Task: estimate the PET-OMAD-S (machine-learned potential) result for ordered Sn0.25Ge0.75S (C2/m, monoclinic).
Answer: shear modulus (Hill average) 30.02 GPa, Young's modulus (Hill average) 77.27 GPa, Poisson's ratio (Hill average) 0.287, longitudinal speed of sound in a polycrystal 4.585 km/s, transverse speed of sound in a polycrystal 2.507 km/s and elastic Debye temperature 305.6 K

In experiments on MoSi2 (I4/mmm), the volume is 13.42 Å³/atom (diffraction).
Task: estimate the GGA-PBE result for alpha-MoSi2.
Answer: volume 13.6 Å³/atom

Task: estimate the r2SCAN meta-GGA result for Ga3In3PAs5 (Pmm2, orthorhombic) (uniaxial [001] strain of -0.75%).
Answer: energy relative to the unstrained cell 0.314 meV/atom and uniaxial stress, positive in tension -0.508 GPa

Q: What does PET-OMAD-S (machine-learned potential) give for Cd2AsCl (R3m, rhombohedral)?
A: The elastic constant C44 is 4.57 GPa, the Poisson's ratio (Hill average) is 0.372, the longitudinal speed of sound in a polycrystal is 2.902 km/s, the transverse speed of sound in a polycrystal is 1.310 km/s and the elastic Debye temperature is 143.2 K.

Task: estimate the SCAN result for VTiO3 (R3c, rhombohedral) (remark: doubtful: it includes the strain energy of another functional's geometry).
Answer: energy of formation -3.07 eV/atom

Experiment gives Ni2Ge (P63/mmc) a = 3.95, c = 5.04 Å (NiAs type, composition may deviate from nominal).
Task: estimate the r2SCAN meta-GGA result for Ni2Ge (P63/mmc, hexagonal).
Answer: lattice constant a 3.981 Å, lattice constant c 5.031 Å, density 9.138 g/cm³ and mean distance to the nearest neighbour 2.371 Å

Q: What does r²SCAN+rVV10 give for VNaO2 (C2/m, monoclinic) ((100) biaxial strain, ε = +1.6%)?
A: The volume is 10.4 Å³/atom.

Q: What does DFT-LDA give for Au2Na3 (P4/mmm, tetragonal) (pressure: 2 GPa)?
A: The density of states within about 0.2 eV of the Fermi level is 0.227 states/eV per atom.

Q: What does revPBE give for Zn2Cd (P6/mmm, hexagonal)?
A: The density of states within about 0.2 eV of the Fermi level is 0.287 states/eV per atom, the shear modulus (Hill average) is 12.31 GPa, the Young's modulus (Hill average) is 34.61 GPa, the elastic constant C11 is 117.8 GPa, the elastic constant C12 is 48.02 GPa and the elastic constant C13 is 45.51 GPa.

Q: What does DFT-LDA give for Ta2YLaO8 (P2, monoclinic)?
A: The calculated band gap is 3.86 eV.

Q: What does r²SCAN+rVV10 give for SnTaSr2O6 (C2/m, monoclinic) (remark: doubtful: it includes the strain energy of another functional's geometry)?
A: The energy of formation is -2.88 eV/atom.

Task: estimate the GGA-PBEsol result for NbFeBa2O6 (P4/mmm, tetragonal) (uniaxial [100] strain of +3%) (remark: not the ground state).
Answer: net moment 0.39 μB/atom